DFT results

Calculations on monoclinic AlMgKP2 (space group C2/m) with LAK yield an energy of formation of -0.77 eV/atom.

Calculations on monoclinic Sn2P2S6 (tin hexathiohypodiphosphate) (space group Cc) with r2SCAN+rVV10 yield a density of 3.33 g/cm³, an energy above competing phases of 21 meV/atom and a cohesive energy of 3.66 eV/atom. Experimentally, Sn2P2S6 (monoclinic, Pc) has a density of 3.574 g/cm³ (single crystal, calculated from X-ray cell).

With r2SCAN+rVV10, we obtain for monoclinic Eu2SiS4 (europium(II) thiosilicate) (space group P2_1) a volume of 23.2 Å³/atom. Measurements on Eu2SiS4 (P21/m) find a volume of 23.93 Å³/atom (100 K, diffraction).

Calculations on tetragonal SnBaNa2S4 (space group I-42d) with r2SCAN+rVV10 yield a volume of 25.2 Å³/atom.

With DFT-PBE, we obtain for Gd3Mg5Ag (space group P-62m) a volume of 26.3 Å³/atom.

Calculations on tetragonal RbCsAt2 (space group P4/mmm) with DFT-r2SCAN yield an energy of formation of -1.55 eV/atom.

With DFT-PBE, we obtain for trigonal Be5Ni3Si (space group P3m1) an energy of formation of -0.33 eV/atom.

Calculations on full-Heusler TlNa2Sb with DFT-r2SCAN yield a volume of 26.8 Å³/atom.

With r2SCAN+rVV10, we obtain for triclinic Re3Te4Cl (space group P-1) a net moment of 0.00 μB/atom.

Calculations on monoclinic Pr4S5F2 (space group C2/m) with DFT-HSE06 (remark: 4f levels left out) yield a computed band gap of 1.46 eV.

With r2SCAN+rVV10, we obtain for triclinic Pb2HF10P (space group P-1) a volume of 12.8 Å³/atom.

With DFT-r2SCAN, we obtain for ScAg3 (space group Pm-3m) (no spin) a volume of 18.6 Å³/atom.

Calculations on AgPt3O6 (space group Cmmm) with DFT-r2SCAN (remark: the magnetic order is undecided) yield a net moment of 0.06 μB/atom.

Calculations on tetragonal GaMgBO4 (space group I-4) with DFT-r2SCAN yield a computed band gap of 4.78 eV.

With r2SCAN+U, we obtain for Dy2MnSbO7 (space group Imma) a spin polarisation of a current along its best direction of 0.0 %, a largest altermagnetic splitting of 0.00 eV, a mean altermagnetic splitting of 0.000 eV and a lead of the best altermagnetic order over the best other of -21.2 meV per magnetic atom.

With r2SCAN+rVV10, we obtain for tetragonal LaNaSe4 (space group P4/nbm) a volume of 25.6 Å³/atom.

Calculations on orthorhombic PtK4Te4 (space group Pmmm) with DFT-HSE06 yield a computed band gap of 0.00 eV.

With r2SCAN+rVV10, we obtain for rhombohedral CaBaSe2 (space group R-3m) a volume of 30.7 Å³/atom.

Calculations on rhombohedral Ti3HfBa4O12 (space group R3m) with r2SCANh yield a net moment of 0.00 μB/atom.

Calculations on cubic CdPt2Sc (space group Fm-3m) with DFT-r2SCAN yield an energy of formation of -0.90 eV/atom.

Calculations on NaNbNi2Sb2 (space group I-42d) with DFT-HSE06 yield a computed least direct gap of 0.98 eV.

With DFT-r2SCAN, we obtain for tetragonal GaInTl2Te4 (space group I-42m) an energy of formation of -0.47 eV/atom.

With DFT-r2SCAN, we obtain for orthorhombic InRhCa (space group Pnma) a net moment of 0.00 μB/atom.

With DFT-PBE, we obtain for monoclinic CuNi5B4 (space group C2/m) a volume of 8.8 Å³/atom.

With DFT-HSE06, we obtain for LiLuW2O8 (space group P2/c) a computed least direct gap of 5.32 eV, a density of 7.81 g/cm³ and an energy above competing phases of 26 meV/atom.

With DFT-HSE06, we obtain for tetragonal LiSi (lithium monosilicide) (space group I4_1/a) a computed least direct gap of 0.87 eV.

With DFT-r2SCAN, we obtain for orthorhombic SnHfSeS2 (space group Pnma) an energy of formation of -1.25 eV/atom.

With DFT-r2SCAN, we obtain for hexagonal ZnTiGe (space group P6_3/mmc) an energy of formation of -0.23 eV/atom.

Calculations on orthorhombic KOH·4H2O (space group Cmm2) with DFT-r2SCAN yield a net moment of 0.00 μB/atom.

With DFT-r2SCAN, we obtain for trigonal Cu2OsZr2Sc (space group P-3m1) an energy of formation of -0.35 eV/atom.

Calculations on trigonal NiCa8C (space group P-3m1) with DFT-r2SCAN yield a largest atomic moment of 0.60 μB, a magnetisation of 0.00 T, a size of the spin polarisation at Fermi level of 0.0 % and a lead of parallel spins over the best other order of -25 meV per magnetic atom.

With r2SCANh, we obtain for tetragonal LaAgOS (lanthanum silver oxysulfide) (space group P4/nmm) an energy of formation of -2.27 eV/atom.